First-principles data

CdZn3Se4 [R3m] was studied in r2SCAN (remark: without LO-TO splitting), where its highest zone-center phonon frequency equals 236 cm⁻¹.
T′-phase La2CuO4 (-1% biaxial strain in the (001) plane) was studied in PBEsol, where its volume equals 13.8 Å³ per atom. Measurements on unstrained La2CuO4 (Cmce) find a volume of 13.58 Å³/atom (diffraction).